Calculated properties

With r²SCAN+SOC, we obtain for TiMo5PtAl (space group Pmm2) a mean atomic volume of 15.4 Å^3/atom. Calculations on Sr2P2O7 (space group C2/m) with HSE06 hybrid DFT yield a mean atomic volume of 14.8 Å^3/atom. As measured, Sr2P2O7 (Pna21) has a volume of 14.42 Å³/atom (diffraction). Calculations on ZrTa$_5$Ru$_6$ (space group P2/m, monoclinic) with r2SCAN meta-GGA yield a mean atomic volume of 15.9 Å^3/atom. With DFT (PBEsol), we obtain for Al$_3$NiPt (space group P3m1, trigonal) a mean atomic volume of 14.7 Å^3/atom. Calculations on ZrAuZn$_2$ (space group Cmcm, orthorhombic) with r2SCAN meta-GGA yield a mean atomic volume of 16.9 Å^3/atom. Calculations on Sc$_6$PtCu$_5$ (space group Cmmm, orthorhombic) with DFT (PBEsol) yield a mean atomic volume of 16.7 Å^3/atom. Calculations on La$_4$Pd$_3$PtP$_2$As$_2$O$_4$ (space group Fmm2, orthorhombic) with r2SCAN meta-GGA yield a mean atomic volume of 18.3 Å^3/atom. Calculations on NbIr (space group Pmma, orthorhombic) with r2SCAN meta-GGA yield a mean atomic volume of 15.9 Å^3/atom. In experiments on NbIr (P4/mmm), the volume is 15.68 Å³/atom (diffraction). With MACE-MPA-0 (machine-learned potential), we obtain for MgPdGa (space group Pnma, orthorhombic) (remark: doubtful: it relaxed to a cell whose proportions differ from the given one's by over 8%) a mean atomic volume of 17.2 Å^3/atom. Calculations on Ca$_2$ZnCdP$_2$ (space group P2/m, monoclinic) with DFT (PBEsol) yield a mean atomic volume of 22.1 Å^3/atom. Calculations on Ba$_3$MgO (space group Pm$\bar{3}$m, cubic) with mBEEF yield a mean atomic volume of 35.5 Å^3/atom. With SevenNet-l3i5 (machine-learned potential), we obtain for HfTi$_3$CrN$_4$ (space group Cm, monoclinic) a mean atomic volume of 10.8 Å^3/atom. With PET-OMat-S (machine-learned potential), we obtain for monoclinic Pt$_3$Si a mean atomic volume of 15.2 Å^3/atom. Calculations on KInH (space group R-3m) with DFT (PBEsol) yield a mean atomic volume of 25.7 Å^3/atom. With DFT-LDA, we obtain for chalcopyrite magnesium silicon arsenide a mean atomic volume of 22.8 Å^3/atom. With r2SCAN meta-GGA, we obtain for Pd$_2$Au$_8$Al (space group C2/m, monoclinic) a mean atomic volume of 16.7 Å^3/atom.